DFT results

crystal  space group  expt.  theory  result
BeNH2Br  No. 17  -  hybrid DFT (HSE06)  computed least direct gap 6.14 eV
MnBr2  C2/m  MnBr2 (P-3m1): band gap 4.4 eV (film, 1 layer, 1.7 K, scanning tunnelling spectroscopy)  r2SCAN+rVV10  computed band gap 2.61 eV
UAsTe  P4/nmm  volume 25.36 Å³/atom (diffraction)  DFT (PBE)  volume 25.4 Å³/atom
HfScAcBaO6  No. 82  -  DFT (r2SCAN)  density 8.00 g/cm³; cohesive energy 7.02 eV/atom
ThCuLiSe3  No. 63  -  hybrid DFT (HSE06)  computed least direct gap 2.19 eV; density 6.20 g/cm³; energy above competing phases 32 meV/atom
ScLiS2  No. 166  -  DFT (PBEsol)  rise of pressure for each kelvin at fixed volume and 300 K by PBEsol 3.34 MPa/K
gallium vanadate  No. 82  -  DFT (r2SCAN)  density 2.63 g/cm³; energy above competing phases 37 meV/atom; cohesive energy 5.44 eV/atom
GaMnSr2O5  No. 1  GaMnSr2O5 (Ima2): volume 13.46 Å³/atom (diffraction)  DFT (r2SCAN)  volume 13.3 Å³/atom
CaMnO4  I41/a  -  DFT (r2SCAN)  formation energy -2.13 eV/atom
AgNa3O2  No. 72  volume 14.74 Å³/atom (diffraction)  DFT (r2SCAN)  volume 14.4 Å³/atom
Mn2CsF6  No. 74  -  r2SCAN+U  largest atomic moment 4.08 μB; magnetisation 0.70 T; lead of parallel spins over the best other order 9 meV per magnetic atom
TiThSiO6  No. 8  -  DFT (r2SCAN)  net magnetic moment 0.00 μB/atom
CsMoI4  R3m  -  r2SCAN+rVV10  density 4.81 g/cm³; energy above competing phases 57 meV/atom; cohesive energy 2.92 eV/atom
CrMg3S4  No. 221  -  DFT (r2SCAN)  net magnetic moment 0.50 μB/atom
VCdO3Cl  No. 12  -  r2SCAN+rVV10  density 4.91 g/cm³; energy above competing phases 22 meV/atom; cohesive energy 4.78 eV/atom
CuBiCs2I6  No. 160  -  DFT (r2SCAN)  formation energy -0.98 eV/atom